Within r²SCAN, K6CSe (space group No. 187) (remark: doubtful) is found to have a density of states within about 0.2 eV of the Fermi level of 0.389 states/eV per atom.

Within GGA-PBEsol, Co2Cu3Al2 intermetallic (space group No. 160) ((0001) plane strained biaxially by -1%) is found to have a density of states within about 0.2 eV of the Fermi level of 0.746 states/eV per atom, a spin polarisation near the Fermi level of -48.96 %, a largest spin moment on one atom of 1.620 μB, an energy relative to the unstrained cell of 2.504 meV/atom and a mean in-plane stress, positive in tension of -3.350 GPa.

Within CHGNet 0.3.0 (machine-learned potential), B2 CsCl ((001) plane strained biaxially by +1.5%) is found to have an energy relative to the unstrained cell of 1.615 meV/atom and a mean in-plane stress, positive in tension of 0.459 GPa.

Within PET-MAD-S 1.6 (machine-learned potential), LiPdGa2 intermetallic (space group No. 225) ((001) plane strained biaxially by +1.6%) (remark: without LO-TO splitting) is found to have a highest zone-center phonon frequency of 362 cm⁻¹.

Within GFN1-xTB (tight binding), B4As3Sb (space group No. 8) ((001) plane strained biaxially by -1%) is found to have a computed band gap of 0.78 eV.

Ga4SbAs3 (space group P3m1) was studied in GFN1-xTB (tight binding), where its volume equals 25.3 Å³ per atom.

Cr2Nb4C3 (chromium niobium carbide) (space group No. 164) (cell parameters taken from Ta2Nb4C3) was studied in GGA-PBE, where its net magnetic moment equals 0.03 μB per atom.

Within GGA-PBE, PtNi3Si8 (space group R-3m) is found to have a density of 5.792 g/cm³, a mean distance to the nearest neighbour of 2.358 Å, a lattice constant a of 3.921 Å, a lattice constant c of 38.50 Å and a mean distance from the Pt site to its 8 nearest neighbours of 2.485 Å.

CsRbSn2Cl6 (cesium rubidium tin chloride) (space group No. 123) was studied in GGA-PBEsol, where its hole mass (harmonic mean over directions) equals 0.058 m_e.

WMo2 (space group P-3m1) (-1.5% uniaxial strain along [0001]) was studied in LDA (VWN), where its computed band gap equals 0.00 eV.

Within revPBE, Ge5SSe2Te2 (space group No. 44) is found to have a computed smallest direct gap of 0.305 eV.

Within PET-OMAD-S (machine-learned potential), VMo4 intermetallic (space group No. 69) (-3% uniaxial strain parallel to [100]) is found to have an energy relative to the unstrained cell of 13.73 meV/atom and a uniaxial stress, positive in tension of -9.960 GPa.

Within GGA-PBE, MoVGeSi3 (space group No. 38) is found to have a formation energy of -0.36 eV per atom.

CoPd intermetallic (space group No. 166) (-0.5% uniaxial strain parallel to [0001]) was studied in MACE-MPA-0 (machine-learned potential), where its volume equals 13.4 Å³ per atom.

Within GGA-PBEsol, HgMnTe2 (mercury manganese telluride) (space group No. 115) ((001) plane strained biaxially by +1.5%) is found to have a net magnetic moment of 0.00 μB per atom.

Within GGA-PBEsol, PbSnSi2O8 (space group No. 6) is found to have a mean distance from the Pb site to its 6 nearest neighbours of 2.134 Å.

Co8SiGe3 (space group No. 44) (at a pressure of 8 GPa) was studied in MACE-MPA-0 (machine-learned potential), where its volume equals 11.1 Å³ per atom.

Within PBE+D3(BJ), B2NP (space group No. 187) is found to have a lattice constant a of 2.915 Å, a lattice constant c of 7.116 Å, a density of 2.112 g/cm³, a mean distance to the nearest neighbour of 1.683 Å, a shortest distance from P to its first shell of neighbours of 1.683 Å and a longest distance from P to its first shell of neighbours of 1.683 Å.

Within GGA-PBEsol, perovskite-type RbNbO3 (space group Amm2) (+1.2% uniaxial strain along [001]) is found to have a volume of 13.6 Å³ per atom. Experimentally, unstrained RbNbO3 (Amm2) has a volume of 13.63 Å³/atom (300 K, diffraction).

Within SevenNet-l3i5 (machine-learned potential), CoNi2Pt intermetallic (space group No. 10) is found to have a shear modulus (Hill average) of 81.36 GPa, a Young's modulus (Hill average) of 218.2 GPa, a Poisson's ratio (Hill average) of 0.341, a longitudinal speed of sound in a polycrystal of 5.171 km/s, a transverse speed of sound in a polycrystal of 2.542 km/s and an elastic Debye temperature of 368.7 K.

Li2CdSiSe4 (space group I-4) (+2.4% biaxial strain in the (001) plane, other dimensions held) was studied in PET-OMat-S (machine-learned potential), where its energy relative to the unstrained cell equals 5.891 meV/atom and its mean in-plane stress, positive in tension equals 1.493 GPa.

GaB12C2 (space group No. 166) was studied in GGA-PBEsol, where its density equals 3.174 g/cm³, its mean distance to the nearest neighbour equals 1.686 Å, its lattice constant a equals 5.629 Å and its lattice constant c equals 12.78 Å.

Within GFN1-xTB (tight binding), TiO2 (titanium oxide) (space group No. 180) is found to have a volume of 17.0 Å³ per atom. When TiO2 (P42/mnm) is measured, the volume is 10.39 Å³/atom (300 K, diffraction).

Within PBEsol+D3(BJ), InAlP2 (indium aluminum phosphide) (space group No. 156) (cell parameters taken from InAlAs2) is found to have an elastic constant C33 of 117.1 GPa, an elastic constant C44 of 30.77 GPa, a Poisson's ratio (Hill average) of 0.199, a longitudinal speed of sound in a polycrystal of 5.356 km/s, a transverse speed of sound in a polycrystal of 3.282 km/s and an elastic Debye temperature of 368.3 K.